Q: What does HSE06 give for tetragonal SnGeO$_4$ in P-42$_1$m, tetragonal?
A: The calculated band gap is 2.99 eV.

Task: estimate the HSE06 result for SrMg2Sb2 in P-3m1.
Answer: calculated band gap 1.51 eV

Task: estimate the HSE06 result for LiAlSnS4 in I-4.
Answer: calculated band gap 3.65 eV

Task: estimate the HSE06 result for orthorhombic AlLi$_3$F$_6$ in Pna2$_1$, orthorhombic.
Answer: calculated band gap 10.70 eV

Task: estimate the HSE06 result for In2TeS4 in I4/m.
Answer: calculated band gap 2.40 eV

Task: estimate the HSE06 result for tetragonal Be$_2$CaN$_2$ in I4/mcm, tetragonal.
Answer: calculated band gap 3.68 eV

Task: estimate the PBEsol result for orthorhombic NiZr$_3$O in Cmcm, orthorhombic.
Answer: calculated band gap 0.00 eV

Task: estimate the HSE06 result for Gd2MoO6 in C2/c.
Answer: calculated band gap 3.46 eV
Experimentally, Gd2MoO6 (C2/c) has a band gap of 3.28 eV (powder, absorption edge from reflection spectrum).

Q: What does HSE06 give for BaSiTeO6 in P312?
A: The calculated band gap is 5.33 eV.

Task: estimate the r2SCAN result for cubic Co$_7$Mn in Im-3m, cubic.
Answer: calculated band gap 0.00 eV

Task: estimate the HSE06 result for monoclinic SrIBr$_2$ in C2/m, monoclinic.
Answer: calculated band gap 2.73 eV

Q: What does r2SCAN give for Lu2Co3Ru in R-3m?
A: The calculated band gap is 0.00 eV.

Q: What does HSE06 give for monoclinic Al$_2$SeS$_2$ in Cc, monoclinic?
A: The calculated band gap is 3.16 eV.

Task: estimate the r2SCAN result for hexagonal Pt$_3$U.
Answer: calculated band gap 0.00 eV
When it is measured, the band gap is 0 eV (a metal, no gap).

Task: estimate the G0W0 with spin-orbit coupling result for monoclinic Ga$_4$Sc$_2$Ba$_6$O$_{15}$ in P2/c, monoclinic.
Answer: calculated band gap 5.74 eV

Q: What does r²SCAN+U give for wolframite WNiO$_4$?
A: The calculated band gap is 3.15 eV.
As measured, WNiO4 (P2/c) has a band gap of 3.0 eV (monoclinic wolframite, powder, 300 K, optical absorption).